Simulation summary

crystal  symmetry  system  theory  remark  calculated direct band gap [eV]  measured
alpha-CuGaO₂  -  -  vdW-DF3-opt2  -  1.62  CuGaO2 (Pna21): band gap = 1.47 eV (powder, diffuse reflectance absorption edge)
BiTeI  P3m1  -  HSE06+D3  -  1.56  BiTeI (P-3m1): band gap = 0.38 eV
K2ZnSn2Se6  P4/ncc  on the r2SCAN+rVV10 structure  r²SCANh  -  2.54  -
BeSO₄  I4̄  -  r²SCANh  -  9.11  -
cubic CsSnCl₃  -  -  hybrid DFT (HSE06)  -  1.44  optical gap = 2.83 eV (at room temperature, by diffuse reflectance, on a powder)
Sr-åkermanite (Sr₂MgSi₂O₇)  P4̄2₁m  -  r²SCANh  -  6.44  -
KY(TeO3)2  Pnma  on the r2SCAN structure  G0W0@r²SCAN  -  5.30  -
Pb₄(BO₃)₂(SO₄)  P2₁/c  -  HSE06+D3  -  4.40  band gap = 4.03 eV (monoclinic)
demicheleite-(I) (BiSI)  -  r2SCAN+rVV10 optimized structure  HISS  -  2.79  smallest direct gap = 1.63 eV (room-temperature photoluminescence peak)
PbO  P4/nmm  -  r²SCAN0  -  3.93  smallest direct gap = 2.84 eV (300 K, optical absorption)
CsGeB₃O₇  Pna2₁  -  PBE0  -  7.40  band gap = 5.76 eV
Pb₂(VO)₃(SeO₃)₅  Pnma  -  DFT (PBEsol)  -  1.02  -
rock-salt SrTe  Fm3̄m  r2SCAN+rVV10 optimized structure  QSGW with the vertex  -  4.14  smallest direct gap = 3.6 eV (optical spectroscopy)
ZnMn₂O₄  I4₁/amd  -  DFT (r2SCAN)  -  1.32  band gap = 1.7 eV (spinel, p-type)
orthorhombic PdSe₂  Pbca  r2SCAN-optimized structure  DD-r²SCANH with spin-orbit coupling  -  1.34  -
MoF₅  C2/m  -  BLYP  it relaxed far from the starting structure  0.43  -